formula; space group; system; theory; result; experiment
SbTaO4; Cmc2_1, No. 36; -; MS0; cell volume per atom 14 Å3/atom; SbTaO4 (Pnna): volume = 13.37 Å³/atom (diffraction)
Al3InP2As2; Cm, No. 8; (010) surface, film 8.0 angstroms in thickness; N12-SX; calculated direct gap Eg,dir 2.246 eV; -
tetra-auricupride (CuAu); -; zinc on the copper site, 1 out of 16; optB88-vdW; N(E) within ~0.4 eV of EF 0.289 states/eV per atom; -
Cu5AgNi2; Pmm2, No. 25; -; HSE06; N(E) within ~0.2 eV of EF 0.311 states/eV per atom; -